Simulation summary

orthorhombic InAlPAs [#31] / DFT (r2SCAN) / calculated direct gap E_g,dir: 1.766 eV
triclinic C16H11BrO [#1] / r2SCAN+rVV10 / calculated direct gap E_g,dir: 2.334 eV
monoclinic SnSi7C2 [#8], +1.6% (001) biaxial strain, out-of-plane dimension fixed / hybrid DFT (HSE06) (remark: doubtful) / calculated direct gap E_g,dir: 0.834 eV
LiAgAlInS4 [I-4], +1.5% shear strain between [001] and [100] / hybrid DFT (HSE06) / calculated direct gap E_g,dir: 3.073 eV / ΔE vs. the undeformed cell: 0.456 meV/atom / tangential stress: 0.440 GPa
Al3GaO4 [C2], +2% biaxial strain in the (001) plane / hybrid DFT (HSE06) / calculated direct gap E_g,dir: 3.790 eV / median optical excitation energy: 8.179 eV / ΔE vs. the undeformed cell: 9.501 meV/atom / mean in-plane normal stress in the tension-positive convention: 5.884 GPa
triclinic Cu2B2SSe3 [#1] / hybrid DFT (HSE06) / calculated direct gap E_g,dir: 2.413 eV
tetragonal Sn2TiO4 [#135], +1.5% equibiaxial strain in (001) / hybrid DFT (HSE06) / calculated direct gap E_g,dir: 2.089 eV [expt.: Sn2TiO4 (P42/mbc): optical gap 1.5 eV (roughly, the onset of the photovoltage, at an unstated temperature, by surface photovoltage spectroscopy, on a powder)]
Sn2TiGe3Se12 [P1], on the lattice of Sn2SiGe3Se12 / TPSSh / calculated direct gap E_g,dir: 1.683 eV
hexagonal BiTeF [#186] / r2SCAN+D3(BJ) / calculated direct gap E_g,dir: 1.663 eV
Pt5SSe8Te [P3m1], -1% biaxial strain in the (0001) plane / MN12-SX (remark: doubtful) / calculated direct gap E_g,dir: 1.053 eV
cubic Ne [#229] / r2SCAN+D3(BJ) / calculated direct gap E_g,dir: 13.21 eV [expt.: Ne (solid, Fm-3m): band gap 21.5 eV (4.2 K, exciton absorption series limit)]
triclinic La4Sc3InO12 [#2], at the lattice parameters of La4InGa3O12 / DFT-PBEsol / calculated direct gap E_g,dir: 4.319 eV